{"formula": "Sn4Ge9Si3", "sg": "P3m1, No. 156", "xc": "PET-OMAD-S (machine-learned potential)", "V/N [A^3/atom]": 25.0}
{"formula": "InPS4", "sg": "I-4, No. 82", "case": "+0.75% equibiaxial strain in (100)", "experiment": "unstrained InPS4 (I-4): volume = 23.87 Å³/atom (diffraction)", "xc": "DFT-PBEsol", "V/N [A^3/atom]": 24.1}
{"formula": "NbSiC2", "sg": "R3m, No. 160", "case": "ordered Pm structure with 50% unlike-atom pairs", "xc": "PET-OMat-S (machine-learned potential)", "V/N [A^3/atom]": 12.5}
{"formula": "HgCd2SeTe2", "sg": "P3m1, No. 156", "xc": "Stillinger-Weber (force field)", "V/N [A^3/atom]": 31.7}
{"formula": "Ga8P3As5", "sg": "P2, No. 3", "case": "-2.25% uniaxial strain parallel to [100]", "xc": "CHGNet 0.3.0 (machine-learned potential)", "V/N [A^3/atom]": 22.4}
{"formula": "AgCu2Sb", "sg": "F-43m, No. 216", "case": "at 6 gigapascals", "xc": "DFT (LDA)", "V/N [A^3/atom]": 14.9}
{"formula": "HfSn3O8", "sg": "P-4m2, No. 115", "xc": "CHGNet 0.3.0 (machine-learned potential)", "V/N [A^3/atom]": 11.7}
{"formula": "CaTaO3", "sg": "Pm-3m, No. 221", "case": "-0.75% uniaxial strain parallel to [110]", "xc": "SevenNet-l3i5 (machine-learned potential)", "V/N [A^3/atom]": 13.0}
{"formula": "FeCd13", "sg": "C2/m, No. 12", "case": "+1.5% uniaxial strain parallel to [010]", "xc": "DFT-PBEsol", "V/N [A^3/atom]": 20.0}
{"formula": "B7N6As", "sg": "I-4m2, No. 119", "xc": "GFN1-xTB (tight binding)", "V/N [A^3/atom]": 7.1}
{"formula": "Al3Ni2", "sg": "R-3m, No. 166", "case": "+1% uniaxial strain parallel to [0001]", "xc": "EAM (force field)", "V/N [A^3/atom]": 13.6}
{"formula": "HfZrS2Se2", "sg": "Pm, No. 6", "case": "+2.4% uniaxial strain parallel to [010]", "xc": "r2SCAN+rVV10", "V/N [A^3/atom]": 24.3}